Calculated properties

ordered Hg0.2Zn0.8Te (I-4m2, No. 119), shear strain of +3.6% between the [100] and [001] directions
functional: r2SCAN
remark: without LO-TO splitting
highest zone-center phonon: 194 cm⁻¹

ZnLaScCd (I-4m2), on the lattice of MgLaScCd
functional: r2SCAN
remark: without LO-TO splitting
highest zone-center phonon: 132 cm⁻¹

titanium diselenide (Pbcn, No. 60), -0.8% biaxial strain parallel to (001)
functional: GFN1-xTB (tight binding)
remark: doubtful: it relaxed to a cell whose proportions differ from the given one's by over 8%; without LO-TO splitting
highest zone-center phonon: 261 cm⁻¹

GaZn2MgCa (I-4m2, No. 119)
functional: PBEsol
remark: without LO-TO splitting
highest zone-center phonon: 254 cm⁻¹

GeSb2Se2Te2 (R-3m, No. 166), +2% biaxial strain parallel to (10-10)
functional: PET-OMat-S (machine-learned potential)
remark: without LO-TO splitting
highest zone-center phonon: 171 cm⁻¹

Tl2PdF6 (Fm-3m, No. 225), -2.25% axial strain along [110] at fixed cross-section
functional: r2SCAN
remark: without LO-TO splitting
highest zone-center phonon: 592 cm⁻¹

AgIrHfSc (F-43m, No. 216)
functional: MACE-MPA-0 (machine-learned potential)
remark: without LO-TO splitting
highest zone-center phonon: 208 cm⁻¹

NiSi (Pmmn), on the lattice of NiAl
functional: PBEsol
remark: without LO-TO splitting
highest zone-center phonon: 309 cm⁻¹
lab value: NiSi (Pnma): highest zone-centre phonon 398 cm⁻¹ (film, Raman scattering at room temperature)

yttrium sulfide (C2/m, No. 12)
functional: PET-OMat-S (machine-learned potential)
remark: without LO-TO splitting
highest zone-center phonon: 300 cm⁻¹

Pd2CoFe3 (P4/mmm, No. 123), at the lattice parameters of Fe3CoNi2
functional: r2SCAN
remark: doubtful; without LO-TO splitting
highest zone-center phonon: 315 cm⁻¹

C11b Cr2Al (I4/mmm), -2% uniaxial strain along [100]
functional: HSE12
remark: without LO-TO splitting
highest zone-center phonon: 455 cm⁻¹

Sc7YSr4O16 (Pm, No. 6), under an applied pressure of 4 GPa
functional: PBEsol
remark: without LO-TO splitting
highest zone-center phonon: 660 cm⁻¹

L12 Ni3Ge, -1.5% biaxial strain parallel to (111)
functional: PBEsol
remark: without LO-TO splitting
highest zone-center phonon: 319 cm⁻¹

Mg2CdZn2S5 (I-4m2), +1.5% biaxial strain in the (001) plane
functional: r2SCAN
remark: without LO-TO splitting
highest zone-center phonon: 404 cm⁻¹

Cr2Ta3 (I4/mmm, No. 139), at the lattice parameters of Ta3Mo2
functional: r2SCAN
remark: without LO-TO splitting
highest zone-center phonon: 231 cm⁻¹

ordered MnS0.25Te0.75 (R3m, No. 160)
functional: PET-OMat-S (machine-learned potential)
remark: not the ground state; without LO-TO splitting
highest zone-center phonon: 273 cm⁻¹

ZnNiCoZr (F-43m, No. 216), +0.5% [111] uniaxial strain
functional: HSE06
remark: without LO-TO splitting
highest zone-center phonon: 233 cm⁻¹

GaMnV (I4mm, No. 107)
functional: PBEsol
remark: without LO-TO splitting
highest zone-center phonon: 348 cm⁻¹

NiAg2Co3 (C2/m, No. 12)
functional: PBEsol
remark: without LO-TO splitting
highest zone-center phonon: 263 cm⁻¹

PtTe (P63/mmc, No. 194)
functional: PBEsol
remark: without LO-TO splitting
highest zone-center phonon: 158 cm⁻¹
lab value: PtTe (R-3m): highest zone-centre phonon 185.1 cm⁻¹ (film, Raman)

InZn2 (Cmcm, No. 63)
functional: PBEsol
remark: without LO-TO splitting
highest zone-center phonon: 157 cm⁻¹

Sn2PtAuPd (P3m1, No. 156)
functional: r2SCAN
remark: without LO-TO splitting
highest zone-center phonon: 192 cm⁻¹

Mg7S2Se3Te2 (R3m, No. 160), +1% biaxial strain parallel to (0001)
functional: PBEsol
remark: without LO-TO splitting
highest zone-center phonon: 377 cm⁻¹

Nb4Ti (R-3m, No. 166)
functional: r2SCAN
remark: without LO-TO splitting
highest zone-center phonon: 209 cm⁻¹